Computed values

Q: What does r2SCAN give for Cd3Zn2S3Se2 in Cm?
A: The volume per atom is 24 Å3/atom.

Task: estimate the PET-OMAD-S (machine-learned potential) result for Si clathrate VIII (at 2 GPa).
Answer: volume per atom 21 Å3/atom
Experiment gives Si (Fd-3m) at ambient pressure a volume of 20.02 Å³/atom (300 K, diffraction).

Q: What does PET-MAD-S 1.6 (machine-learned potential) give for 27R-SiC (+2% biaxial strain in the (0001) plane)?
A: The volume per atom is 11 Å3/atom.
In the lab, unstrained SiC (27-layer polytype, R3m) shows a volume of 10.34 Å³/atom (diffraction).

Q: What does LDA give for Pt2Ge in Pnma?
A: The volume per atom is 15 Å3/atom.

Task: estimate the PBE+D3 result for SrCeO3 in P3m1 (+1.6% biaxial strain in the (0001) plane).
Answer: volume per atom 16 Å3/atom

Task: estimate the PET-OMat-S (machine-learned potential) result for MnFePd2 in P4/mmm (remark: not the ground state).
Answer: volume per atom 14 Å3/atom

Q: What does MACE-MPA-0 (machine-learned potential) give for Ti2MnFe in P4/mmm?
A: The volume per atom is 13 Å3/atom.

Q: What does rev-vdW-DF2 give for Ga3AlB2N6 in Amm2 (at 0.5 GPa)?
A: The volume per atom is 12 Å3/atom.

Task: estimate the PBE result for CdMgSTe in R3m (+3% biaxial strain in the (10-10) plane).
Answer: volume per atom 30 Å3/atom

Task: estimate the PET-OMat-S (machine-learned potential) result for Mn3IrCu2Al6 in P2/m (at 4.5 GPa).
Answer: volume per atom 13 Å3/atom

Task: estimate the PBE result for HgZnS2 in Cm.
Answer: volume per atom 23 Å3/atom

Task: estimate the EAM (force field) result for Fe2CoPtNi8 in Amm2 (-1.2% uniaxial strain along [001]).
Answer: volume per atom 11 Å3/atom